Benchmark for UNiGa (P-62m)

Band gap
- calculated, GAM: 0.00 eV
- calculated, DFT (PBEsol): 0.00 eV
- calculated, DFT (LDA): 0.00 eV
- calculated, PBEsol+SOC: 0.00 eV
- calculated, DFT (r2SCAN): 0.00 eV
- lab: 0 eV (a metal, no gap)

Net moment
- calculated, DFT (LDA): 0.54 μB/atom
- calculated, DFT (r2SCAN): 0 μB/atom
- calculated, DFT (PBEsol): 0.582 μB/atom
- calculated, PBEsol+SOC: 0.519 μB/atom
- calculated, GAM: 0.832 μB/atom
- lab: 0.433 μB (saturation moment per atom, single crystal, along c)

Lattice constant c
- calculated, DFT (PBEsol): 4.062 Å
- lab: 4.016 Å (Fe2P type, 298 K)
- lab: 4.022 Å